- LaIr3 in R-3m: vdW-DF3-opt2 magnetic moment 0.0 Bohr magnetons per atom
- YAG (Al5Y3O12) in Ia-3d, cubic: r2SCAN+rVV10 total (electronic + ionic) dielectric constant 11; vs measured: static permittivity = 10.8 (garnet, ceramic)
- ZnS2 in Pa-3: HSEsol unit cell dimension a 5.892 Å; vs measured: a = 5.954 Å
- Th3N4 in R-3m, rhombohedral: LAK E_f -1.8 eV/atom; vs measured: formation enthalpy = -1298 kJ/mol (298 K)
- rock-salt MnO in Fm-3m: revTPSS Mn spin moment 4.05 μB; vs measured: ordered moment = 4.7 μB (rock-salt, for Mn)
- tetragonal CeC2 in I4/mmm: DFT-PBEsol mean atomic volume 14 Å3/atom; vs measured: volume = 16.21 Å³/atom (diffraction)
- cubic CaCsCl3: vdW-DF2 E_f -2.6 eV/atom
- Al14Ca12O33 in I-4, tetragonal: r2SCANh unit cell dimension a 11.979 Å, unit cell dimension c 11.882 Å